Computed values

r2SCAN meta-GGA predicts that NbCs₃F₈ (space group I4̄2m) has a formation energy of -3.29 eV per atom. r2SCAN meta-GGA gives UPoO (space group P4/nmm) a formation energy of -2.26 eV per atom. Measurements on Y2SiO5 (C2/c) find a formation enthalpy of -2868 kJ/mol, or -3.716 eV/atom (high-temperature drop solution calorimetry). DFT (PBEsol) gives yttrium oxyorthosilicate (Y₂SiO₅) (space group P2₁/c) a formation energy of -3.44 eV per atom. r2SCAN meta-GGA predicts that GaV₃B₅ (space group P3̄m1) has a formation energy of -0.69 eV per atom. r2SCAN meta-GGA gives Cu₂NpSi₂ (space group I4/mmm) a formation energy of -0.51 eV per atom. r2SCAN meta-GGA predicts that Y2BiO2 (space group I4/mmm) has a formation energy of -2.94 eV per atom. r2SCAN meta-GGA predicts that Al₅CuNd₃ (space group P6̄2m) has a formation energy of -0.48 eV per atom. r²SCAN+rVV10 predicts that Hf₂TlTe₄ (space group C2/m) has a formation energy of -0.82 eV per atom. In experiments on CaCrO4 (I41/amd), the formation enthalpy is -1379 kJ/mol, or -2.382 eV/atom (298.15 K). r2SCAN meta-GGA predicts that calcium chromate(VI) (CaCrO₄) (space group I4₁/a) has a formation energy of -2.50 eV per atom. r2SCAN meta-GGA gives Mo₃Ge₄Si₂ (space group Pmmn) a formation energy of -0.23 eV per atom. r2SCAN meta-GGA gives K₃VO₄·2H₂O (space group I4̄2d) a formation energy of -1.81 eV per atom. r2SCAN meta-GGA predicts that ZrNa₂As₂ (space group P3̄m1) has a formation energy of -0.79 eV per atom. r2SCAN meta-GGA gives Ni₁₁Zr₉ (space group I4/m) a formation energy of -0.36 eV per atom. r²SCAN+U gives 2H-barium manganese trioxide (space group P6₃/mmc) a formation energy of -2.54 eV per atom. In experiments on Na2MoO4 (Fd-3m), the formation enthalpy is -1470 kJ/mol (solution calorimetry). r2SCAN meta-GGA gives Na2MoO4 (space group Fd-3m) a formation energy of -2.24 eV per atom. r2SCAN meta-GGA gives Ru₂Mg₃La (space group P6/mmm) a formation energy of 0.07 eV per atom.